Formula & Space group & System & experimental value & Theory & Remark & Result \\
\hline
zircon-type LuVO4 & I41/amd & at 6 GPa & LuVO4 (I41/amd) at ambient pressure: volume 12.80 Å³/atom (298 K, diffraction) & LDA & - & atomic volume 11.8 Å³ per atom \\
YFe$_2$GeSi & No. 107 & biaxial ε$_∥$ = -0.75%, (001) plane & - & MACE-MPA-0 (machine-learned potential) & without LO-TO splitting & top zone-centre optical mode 314 1/cm \\
In$_2$Te & No. 63 & - & - & r2SCAN+SOC & - & density of states within about 0.2 eV of the Fermi energy 0.355 states/eV per atom \\
Sc3BC3 & P4/mmm & - & - & HSE06 & - & density of states within about 0.2 eV of the Fermi energy 0.159 states/eV per atom \\
CsSbO$_2$ & No. 15 & - & - & r2SCAN+rVV10 & doubtful: it includes the strain energy of another functional's geometry & formation enthalpy -1.72 eV atom⁻¹ \\
Ag$_2$SiSe$_3$ & No. 36 & - & - & GGA-PBEsol & - & average electron effective mass 0.09 mₑ \\
In$_2$Al$_3$GaAs$_4$P$_2$ & No. 8 & under an applied pressure of 2 GPa & - & GGA-PBEsol & - & wavenumber of the lowest-lying optical phonon at the Brillouin zone centre (negative if imaginary) 30.05 1/cm \\
Rb$_2$Ag$_2$SeTe & No. 187 & - & - & MACE-MPA-0 (machine-learned potential) & without LO-TO splitting & top zone-centre optical mode 155 1/cm \\
KRb3SeTe & R3m & - & - & r²SCAN & - & formation enthalpy -1.23 eV atom⁻¹ \\
Y$_3$As$_2$Bi & No. 164 & biaxial ε$_∥$ = +1.6%, (0001) plane & - & GGA-PBEsol & - & wavenumber of the lowest-lying optical phonon at the Brillouin zone centre (negative if imaginary) 83.65 1/cm \\
WRu & No. 51 & - & - & HSE06 & without LO-TO splitting & top zone-centre optical mode 226 1/cm \\
NiSe$_2$ & No. 164 & biaxial ε$_∥$ = -1.2%, (0001) plane & unstrained NiSe2 (Pa-3): density 6.7948 g/cm³ (300 K) & r2SCAN+D3(BJ) & - & a-axis length 3.499 angstrom; unit-cell parameter c 5.039 angstrom; crystal density 6.735 g/cm3; mean distance to the closest neighbouring atom 2.368 angstrom; d$_{min}$(Ni–first shell) 2.368 angstrom; d$_{max}$ from Ni to its first coordination shell 2.368 angstrom \\
MnP-type WP & Pnma & -1% uniaxial strain along [100] & - & r2SCAN+SOC & - & density of states within about 0.2 eV of the Fermi energy 0.374 states/eV per atom; strain energy 1.157 meV atom⁻¹; σ$_{uniaxial}$ (tensile > 0) -2.549 GPa \\
Li$_2$PbGeS$_4$ & No. 121 & -1.2% uniaxial strain parallel to [001] & - & DD-r2SCANH & - & calculated minimum direct energy gap 3.503 eV \\
Co$_2$NiAl$_3$ & No. 123 & - & - & LDA & - & density of states within about 0.4 eV of the Fermi energy 0.546 states/eV per atom \\
LaTi$_2$AlC & No. 123 & - & - & r²SCAN & - & atomic volume 19.0 Å³ per atom \\